{"compound": "Y4NO3", "space_group": "Pm-3m", "method": "AM05", "mean density of states in a window of roughly ±0.2 eV centred on E_F [states/eV per atom]": 0.272}
{"compound": "CsKLi2ZrSe4", "space_group": "P2", "system": "-2% uniaxial strain along [100]", "method": "r²SCAN", "theoretical E_g^dir [eV]": 2.901}
{"compound": "Mg3NiO4", "space_group": "Pm-3m", "system": "-1.5% uniaxial strain along [110]", "method": "DD-RSH-CAM", "magnetization M [μB/atom]": 0.00}
{"compound": "InAl6Sb3As4", "space_group": "C2/m", "system": "at 4 GPa", "method": "GGA-PBEsol", "atomic volume [Å^3/atom]": 19.8}
{"compound": "MnFeZnAl3", "space_group": "I4/mmm", "system": "on the lattice of MnFeAgAl3", "method": "PBEsol+DMFT", "theoretical bandgap [eV]": 0.00}
{"compound": "GePtO4", "space_group": "I41md", "method": "rSCAN", "theoretical E_g^dir [eV]": 1.393}
{"compound": "β-tellurium trioxide", "system": "(0001) plane strained biaxially by +2.4%", "method": "PET-OMat-S (machine-learned potential)", "energy relative to the unstrained structure [meV/atom]": 5.656, "mean in-plane stress σ_∥ (positive = tensile) [GPa]": 3.054}
{"compound": "InAgPtSc", "space_group": "F-43m", "method": "GGA-PBEsol", "lowest optical phonon frequency at Γ (imaginary shown as negative) [cm⁻¹]": 77.72, "electron mean free path at room temperature [nm]": 5.160}
{"compound": "B1 lanthanum antimonide", "method": "rev-vdW-DF2", "mean density of states in a window of roughly ±0.4 eV centred on E_F [states/eV per atom]": 0.184}
{"compound": "PbSn3O8", "space_group": "Pm", "method": "r²SCAN", "conduction-band effective mass [m_e]": 0.18}
{"compound": "BiAuNaRb", "space_group": "Ama2", "method": "HSE", "theoretical bandgap [eV]": 1.13}
{"compound": "CdSiN2", "space_group": "I-42d", "system": "at 4 GPa", "method": "HSE", "atomic volume [Å^3/atom]": 11.5}
{"compound": "Cu3O", "space_group": "P-31m", "system": "pressure: 12 GPa", "method": "r²SCAN+D4", "theoretical bandgap [eV]": 0.00}
{"compound": "NbTa2V3C6", "space_group": "P-3m1", "method": "GGA-PBEsol", "heat of formation [eV/atom]": -0.56}
{"compound": "chalcopyrite silver gallium sulfide", "system": "+2.4% [110] uniaxial strain, lateral dimensions fixed", "method": "MACE-MPA-0 (machine-learned potential)", "remark": "without LO-TO splitting", "maximum zone-center phonon frequency (no LO-TO splitting) [cm⁻¹]": 316, "expt.": "unstrained AgGaS2 (I-42d): highest zone-centre phonon 368.3 cm⁻¹ (E(TO) mode)"}
{"compound": "Bi3S3O2", "space_group": "I4/mmm", "system": "(001) plane strained biaxially by +2.4%", "method": "rVV10", "remark": "without LO-TO splitting", "maximum zone-center phonon frequency (no LO-TO splitting) [cm⁻¹]": 482}
{"compound": "CuAuSrSi2", "space_group": "I-4m2", "method": "r²SCAN", "ρ(300 K) [micro-ohm cm]": 13.5}
{"compound": "Li2K2SeTe", "space_group": "P4mm", "system": "uniaxial [110] strain of +2.4%", "method": "HISS", "atomic volume [Å^3/atom]": 27.5}
{"compound": "SnSi3", "space_group": "Cmcm", "system": "(100) plane strained biaxially by -1.5%", "method": "WC", "mean density of states in a window of roughly ±0.2 eV centred on E_F [states/eV per atom]": 0.206}
{"compound": "Ni6Rh3ScY2", "space_group": "C2/m", "method": "GGA-PBEsol", "magnetization M [μB/atom]": 0.17}
{"compound": "SnZn2SiO6", "space_group": "R3", "method": "GGA-PBEsol", "atomic volume [Å^3/atom]": 10.1}
{"compound": "In4GaAsSb4", "space_group": "Imm2", "system": "+2.4% biaxial strain in the (001) plane", "method": "GGA-PBEsol", "atomic volume [Å^3/atom]": 32.7}
{"compound": "SnNbSr2O6", "space_group": "I4/m", "method": "HSE", "lowest optical phonon frequency at Γ (imaginary shown as negative) [cm⁻¹]": -99.07}
{"compound": "Pb3SnSTeSe2", "space_group": "Pmm2", "method": "r²SCAN", "heat of formation [eV/atom]": -0.55}
{"compound": "Ga4Cu2Sc", "space_group": "R-3m", "method": "r²SCAN+SOC", "heat of formation [eV/atom]": -0.32}
{"compound": "AlB3N4", "space_group": "P-43m", "system": "+3% uniaxial strain along [111]", "method": "GGA-PBEsol", "remark": "without LO-TO splitting", "maximum zone-center phonon frequency (no LO-TO splitting) [cm⁻¹]": 1003}
{"compound": "Er2SbO2", "space_group": "I4/mmm", "method": "GGA-PBEsol", "degree of spin polarisation around E_F [%]": -94.30, "largest atomic spin magnetic moment [μ_B]": 2.740}
{"compound": "NaCl-type tin selenide", "method": "GGA-PBEsol", "atomic volume [Å^3/atom]": 26.1, "expt.": "volume 27.27 Å³/atom (diffraction)"}
{"compound": "TiIrPtNi", "space_group": "Pmmm", "method": "RPA@PBEsol", "remark": "doubtful: it includes the strain energy of another functional's geometry", "heat of formation [eV/atom]": -0.72}
{"compound": "Sn3Co6V2Ti", "space_group": "Immm", "system": "pressure: 4 GPa", "method": "r²SCAN", "lattice parameter a [Å]": 4.203, "cell length b [Å]": 5.998, "c-axis lattice parameter [Å]": 12.62, "crystal density [g/cm³]": 8.974, "average distance from each atom to its closest neighbor [Å]": 2.573, "shortest Sn–neighbor distance in the first coordination shell [Å]": 2.569}
{"compound": "MgAl2Se4", "space_group": "P-42m", "method": "PET-OMAD-S (machine-learned potential)", "remark": "without LO-TO splitting", "maximum zone-center phonon frequency (no LO-TO splitting) [cm⁻¹]": 406}
{"compound": "HfZrMo4", "space_group": "F-43m", "method": "PET-OMat-S (machine-learned potential)", "atomic volume [Å^3/atom]": 18.2}